Computed values

Within SevenNet-0 (machine-learned potential), magnesium phosphide (Mg3P2) (#224) (+0.75% biaxial strain in the (111) plane) (remark: without LO-TO splitting) is found to have an ω_max(Γ) of 320 cm^-1. CsLiH4SO5 (#8) was studied in GGA-PBE (remark: without LO-TO splitting), where its ω_max(Γ) equals 3295 cm^-1. Within r²SCAN+D4, wurtzite magnesium oxide (+3.6% shear strain between [1-100] and [0001]) (remark: without LO-TO splitting) is found to have an ω_max(Γ) of 544 cm^-1. As measured, unstrained MgO (rocksalt, Fm-3m) has a highest zone-centre phonon of 401 cm⁻¹ (powder, IR absorption). ordered Sc0.6In0.4N (#71) was studied in MACE-MPA-0 (machine-learned potential) (remark: without LO-TO splitting), where its ω_max(Γ) equals 581 cm^-1.